First-principles data

formula & space group & case & method & remark & result & measured \\
\hline
La$_{3}$O$_{18}$ReSi$_{5}$Sr & P1 & - & r2SCAN & - & net magnetization 0.00 μ_B/atom & - \\
Dy$_{12}$Ge$_{5}$S$_{28}$ & P1 & - & the study of doping limits (r²SCAN+rVV10, against HSE06's band edges) & - & n-type dopability limit below the conduction-band minimum (CBM) 0.08 eV; p-type dopability limit above the valence band edge 0.71 eV & - \\
Zr2CoAl3 & R-3m & - & r2SCAN & - & net magnetization 0.00 μ_B/atom & - \\
BaSr$_{2}$Al$_{5}$ intermetallic & P6$_{3}$/mmc & - & r2SCAN & - & root mean square Fermi velocity 4.63 10⁵ m/s; ω$_{p}$ (E ∥ a) 3.04 eV; plasma energy along the b direction 3.04 eV; ω$_{p}$,c 2.48 eV & - \\
BaF$_{10}$Te$_{2}$ & C2/c & - & HSE06 with spin-orbit coupling & - & minimum direct gap minus fundamental gap from HSE06 with spin-orbit coupling 0.13 eV; HSE06 energy gap without minus with spin-orbit interaction 0.10 eV & - \\
copper tantalum oxide (CuTaO$_{3}$) & C2/m & - & HSE06 & - & theoretical energy band gap 2.92 eV & CuTaO3 (R-3c): band gap 2.23 eV (powder, diffuse reflectance) \\
AsTa$_{3}$Te$_{3}$ & P6$_{3}$/m & - & PBEsol & - & heat of formation -0.43 eV/atom & - \\
Ba$_{2}$Cd intermetallic & I4/mmm & - & r²SCAN+rVV10 & - & atomic volume 45.9 Å3/atom & volume 46.23 Å³/atom (diffraction) \\
Zr15SiO32 & P1 & - & r2SCAN & - & modulus of rigidity 83 GPa; Young's modulus (Y) 218 GPa & - \\
AsIn$_{3}$Te$_{3}$ & Cm & - & r²SCAN+rVV10 & - & theoretical energy band gap 0.08 eV & - \\
FeCoAl$_{2}$ intermetallic & P4/mmm & (111) slab & r2SCAN & - & r²SCAN adsorption energy of F -1.095 eV & - \\
GeS$_{4}$Si & I$\bar{4}$ & Rh substitutional on Ge & the study of a defect (r²SCAN, against HSE06's band edges) & - & E$_{form}$ (mid-gap Fermi level, growth conditions favoring the defect) 2.42 eV & - \\
Zr$_{6}$CoAl$_{2}$ intermetallic & P$\bar{6}$2m & - & r2SCAN & - & crystallographic density D$_{x}$ 6.04 g/cm3; energy relative to competing phases 9 meV/atom; atomisation energy per atom 5.45 eV/atom; DOS at the Fermi level 0.99 per eV per atom & density 6.08 g/cm³ (β1-K2UF6 type, X-ray density, X-ray powder diffraction) \\
SnHgAg$_2$Te$_4$ & I-4 & (001) surface & r²SCAN+rVV10 & - & surface energy γ 0.35 J m-2 & - \\
Ni3Sn-type Pt$_{3}$U & - & - & r2SCAN & - & net magnetization 0.48 μ_B/atom & - \\
sodium chromium oxide (Na$_{4}$CrO$_{5}$) & I4 & - & r²SCAN+U & - & incompressibility 51 GPa & - \\
Mg3CdTe4 & P-4m2 & (001) surface & r²SCAN+rVV10 & may be polar & surface energy γ 1.36 J m-2 & - \\
yttrium molybdenum oxide (Y$_{3}$MoO$_{7}$) & C222$_{1}$ & - & r²SCAN+U & - & crystallographic density D$_{x}$ 5.48 g/cm3; energy relative to competing phases 4 meV/atom & - \\
Pd3Pt4 & Immm & (017) surface & r2SCAN & on (017), nearest to Pt & E$_{a}$(H$_{2}$S* dissociation, r2SCAN) 0.08 eV; E$_{TS}$(H$_{2}$S dissociation, r²SCAN) -0.843 eV & - \\
double perovskite Ca$_{2}$FeO$_{6}$Os & - & - & r2SCAN & - & incompressibility 178 GPa & - \\
delta-AuSn & - & - & r²SCAN+rVV10 & - & modulus of rigidity 25 GPa; Young's modulus (Y) 68 GPa & Young's modulus 71 GPa (δ, polycrystal, resonance) \\
magnesium zinc telluride (MgZn$_{4}$Te$_{5}$) & P3m1 & - & r2SCAN & - & heat of formation -0.65 eV/atom & - \\
FNbO$_{4}$Zr & P222$_{1}$ & - & r2SCAN & - & heat of formation -3.34 eV/atom & - \\
calcium tin oxide (Ca$_{2}$SnO$_{4}$) & Pbam & - & r²SCAN+rVV10 & - & crystallographic density D$_{x}$ 4.84 g/cm3; energy relative to competing phases -24 meV/atom; atomisation energy per atom 5.56 eV/atom & - \\
barium zinc oxide (BaZnO$_{2}$) & P3$_{1}$21 & - & r²SCAN (on a learned potential's structures, which DFT didn't relax again where its forces were small, with any size correction from that potential's own relaxations) & - & V_O hopping barrier E$_{mig}$ for the easiest percolating pathway 0.85 eV & - \\
BaCuBi intermetallic & P6$_{3}$/mmc & compare: mixture & RPBE & - & electronic band gap from the Hammer–Hansen–Nørskov (RPBE) functional 0.00 eV & - \\
CuCdIn$_{4}$ intermetallic & P4/mcc & (100) slab & RPBE & relaxed again to a volume 11% larger than its try's & RPBE adsorption energy of O 0.80 eV; ΔE_CO* (RPBE) -0.01 eV; E$_{ads}$(O) − E$_{ads}$(CO) (RPBE) 0.81 eV & - \\
sodium zirconium oxide (Na$_{2}$ZrO$_{3}$) & C2/c & - & HSE06 & - & theoretical E$_{g}$ (direct) 6.31 eV; theoretical band gap including spin-orbit coupling 6.25 eV; crystallographic density D$_{x}$ 4.11 g/cm3; energy relative to competing phases -145 meV/atom & Na2ZrO3 (hexagonal): density 4 g/cm³ \\
sodium lutetium telluride (NaLuTe$_{2}$) & R$\bar{3}$m & - & an optimally tuned hybrid with spin-orbit coupling & - & theoretical energy band gap 2.01 eV & - \\
silver magnesium gallium telluride (AgMg$_{2}$GaTe$_{4}$) & I$\bar{4}$2m & - & HSE06 with spin-orbit coupling & - & HSE06 band gap including spin-orbit coupling 1.94 eV; Δ$_{SO}$ (HSE06+SOC) 0.815 eV; spin splitting at the top of the valence band with the HSE06 hybrid functional 6 meV; VBM k-linear spin-splitting strength (HSE06+SOC) 0.23 eV Å; HSE06 Rashba fraction of the VBM spin texture 0.00 %; proportion of spin along one axis at the top of the valence band (HSE06 functional) 50 % & - \\
B$_{2}$CaGeO$_{6}$ & R$\bar{3}$ & - & HSE06 & - & theoretical E$_{g}$ (direct) 6.90 eV; theoretical band gap including spin-orbit coupling 6.66 eV & - \\
indium aluminum oxide (In$_{3}$Al$_{5}$O$_{12}$) & Ia$\bar{3}$d & - & HSE06+D3 & - & atomic volume 10.1 Å3/atom & - \\